Computed values

Calculations on a freestanding sheet of BiSbSeTe2 (parallel-stacked bilayer, Te on top of Te) with HSE yield a theoretical band gap of 0.88 eV. Calculations on AlILiP (space group P6_3mc) with GGA-PBEsol yield a cell volume per atom of 25.8 Å^3/atom. With HSE06@PBE, we obtain for a freestanding sheet of PtS2 a theoretical band gap of 2.67 eV. With PBE+D3, we obtain for a freestanding sheet of InTe (remark: doubtful: it includes the strain energy of another functional's geometry) a formation enthalpy of -0.27 eV atom⁻¹. Calculations on Al3Ga3P2As2Sb2 (space group Pm) (1 + 1 superlattice) with GGA-PBEsol yield a formation enthalpy of -0.26 eV atom⁻¹. With MACE-MPA-0+D3(BJ) (machine-learned potential), we obtain for C4HfSi2Ti (space group P3m1) (periodic 1/1 multilayer) a cell volume per atom of 12.3 Å^3/atom. With PBEsol+D3, we obtain for a freestanding sheet of Ga2SSe (bilayer, 180° twist, S above a hollow site) (remark: doubtful) a valence band maximum below the vacuum level of 5.32 eV. Calculations on FeNiPt2 (space group Pmmm) with DFT-LDA yield a net magnetic moment μ of 0.89 μB/atom. With GW (G0W0@PBEsol), we obtain for InScN2 (space group P3m1) a theoretical band gap of 2.25 eV. With GGA-PBEsol, we obtain for NW2 (space group R-3m) a formation enthalpy of -0.23 eV atom⁻¹. Experimentally, NW2 (Fm-3m) has a formation enthalpy of -17 kcal/mol (298 K). With PET-OMat-S (machine-learned potential), we obtain for PbSSeSn (space group R3m) an arithmetic mean of the Voigt and Reuss shear moduli of 14.68 GPa, a VRH Young's modulus of 38.97 GPa, an elastic stiffness coefficient c11 of 68.02 GPa, an elastic stiffness coefficient c12 of 26.17 GPa, an elastic stiffness coefficient c13 of 28.52 GPa and an elastic stiffness coefficient c33 of 43.55 GPa. With GGA-PBEsol, we obtain for ZrN (space group P63/mmc) a mass per unit volume of 7.113 g/cm³, a mean distance to the closest neighbouring atom of 2.311 angstrom, a cell parameter a of 3.168 angstrom, a c of 5.652 angstrom and an average nearest-neighbor distance around Zr (CN = 6) of 2.311 angstrom. As measured, ZrN (fcc, Fm-3m) has a density of 7.09 g/cm³. With SevenNet-l3i5 (machine-learned potential), we obtain for AlO3Sc (space group Pm-3m) a formation enthalpy of -2.83 eV atom⁻¹. Calculations on ZnCdHg4S2Te4 (space group P3m1) (1 + 1 superlattice) with GGA-PBE yield a formation enthalpy of -0.26 eV atom⁻¹. With PBE+D3(BJ), we obtain for a freestanding sheet of Cl2InY an electronic density of states near the Fermi level (within about 0.2 eV) of 0.961 states/eV per atom. With SevenNet-0 (machine-learned potential), we obtain for C4HfY (space group Pmmm) a formation enthalpy of 0.14 eV atom⁻¹. Calculations on HfScN2 (space group P4/nmm) (2 + 2 superlattice) with SevenNet-l3i5 (machine-learned potential) yield a cell volume per atom of 11.6 Å^3/atom. With GGA-PBEsol, we obtain for C2Cr2NbRu (space group P4mm) a net magnetic moment μ of 0.10 μB/atom. With GGA-PBEsol, we obtain for NaO3Ta (space group Amm2) a cell volume per atom of 12.3 Å^3/atom. When NaO3Ta (Pnma) is measured, the volume is 12.54 Å³/atom (diffraction). Calculations on TaVCN (space group Pmm2) (2 + 2 superlattice) with GGA-PBE yield an electronic density of states near the Fermi level (within about 0.4 eV) of 0.572 states/eV per atom. Calculations on a freestanding sheet of S2Sn (2L, parallel, top-layer S over bottom-layer Sn) with DFT-LDA yield a theoretical band gap of 1.14 eV. With rigid-ion Morse (force field), we obtain for BaO6SnSrTi (space group P4mm) (periodic 1/1 multilayer) a cell volume per atom of 13.1 Å^3/atom. With GGA-PBEsol, we obtain for rutile VO2 (space group P42/mnm) a net magnetic moment μ of 0.33 μB/atom. Calculations on a freestanding sheet of Te2V (bilayer, 180° twist, Te above a hollow site) with DFT-LDA yield a largest on-site spin moment of 0.716 μB.